{"formula": "CoPt₃", "sg": "#139", "xc": "DFT-HSE06", "net magnetic moment [μB per atom]": 0.89, "lab value": "Co0.25Pt0.75 (Pm-3m): saturation moment per atom 0.61 μB"}
{"formula": "CrGaNb₂O₈", "sg": "#12", "xc": "DFT-PBEsol", "net magnetic moment [μB per atom]": 0.25}
{"formula": "LaFe₂Ga₂", "sg": "#139", "xc": "DFT-r2SCAN", "net magnetic moment [μB per atom]": 0.98}
{"formula": "LiFeBr₄", "sg": "#82", "xc": "r2SCAN0", "net magnetic moment [μB per atom]": 0.83}
{"formula": "MnSiO₃", "sg": "#148", "xc": "PBEsol+U", "net magnetic moment [μB per atom]": 0.00}
{"formula": "Cu₂CdVS₂Se₂", "sg": "#42", "case": "cell parameters taken from Cu₂CdSnS₂Se₂", "xc": "DFT-r2SCAN", "net magnetic moment [μB per atom]": 0.12}
{"formula": "Zr₃CoNi₂Zn₃", "sg": "#189", "xc": "DFT-r2SCAN", "net magnetic moment [μB per atom]": 0.06}
{"formula": "GeCu₂O₄", "sg": "#15", "case": "+2.4% [100] uniaxial strain, lateral dimensions fixed", "xc": "DFT-PBEsol", "net magnetic moment [μB per atom]": 0.00}
{"formula": "Mn₃CoB₂", "sg": "#42", "xc": "r2SCAN+rVV10", "net magnetic moment [μB per atom]": 1.29}
{"formula": "BeMn₃S₄", "sg": "#8", "xc": "DFT-PBEsol", "net magnetic moment [μB per atom]": 0.00}
{"formula": "TiPdIn", "sg": "Cmcm", "case": "on the lattice of HfPdIn", "xc": "HISS", "net magnetic moment [μB per atom]": 0.45}
{"formula": "MnFe2Si3", "sg": "Cmmm", "case": "on the lattice of MnFe2Ge3", "xc": "HSE03", "net magnetic moment [μB per atom]": 1.39}